First-principles data

Calculations on La$_6$Ga$_{11}$TaO$_{28}$ (space group No. 5) with r2SCAN+rVV10 yield a heat of formation of -2.8 eV atom⁻¹.
Calculations on Bi$_2$Ta$_3$S$_6$ (space group No. 193) with r2SCAN+rVV10 yield a heat of formation of -1.0 eV atom⁻¹.
Calculations on PdHfTe$_2$ (space group No. 14) with r2SCAN+rVV10 yield a heat of formation of -0.8 eV atom⁻¹.
Calculations on orthorhombic perovskite KNbO$_3$ with r2SCAN+rVV10 yield a heat of formation of -2.8 eV atom⁻¹. Measurements on it find a formation enthalpy of -1336 kJ/mol (orthorhombic perovskite, powder, 298 K, oxide melt solution calorimetry with thermochemical cycle).
Calculations on PdGa$_8$Ge$_3$Br$_{32}$ (space group No. 12) with HSE06+D3 yield a heat of formation of -0.8 eV atom⁻¹.
With PBEsol, we obtain for Sc$_6$Mg$_2$C (space group No. 225) a heat of formation of -0.2 eV atom⁻¹.
Calculations on Ca2PuRu2 (space group C2/c) with r2SCAN yield a heat of formation of -0.1 eV atom⁻¹.
Calculations on La$_2$MgPd$_2$ (space group No. 127) with r2SCAN yield a heat of formation of -0.7 eV atom⁻¹.
With HSE06, we obtain for LuBi$_3$O$_6$ (space group No. 148) a heat of formation of -1.7 eV atom⁻¹.
Calculations on Sc$_8$Te (space group No. 189) with r2SCAN+rVV10 yield a heat of formation of -0.3 eV atom⁻¹.
With r2SCAN, we obtain for VIr$_3$ (space group No. 221) a heat of formation of -0.5 eV atom⁻¹.
With r2SCAN, we obtain for Fe$_5$Co$_4$Ge (space group No. 166) a heat of formation of -0.2 eV atom⁻¹.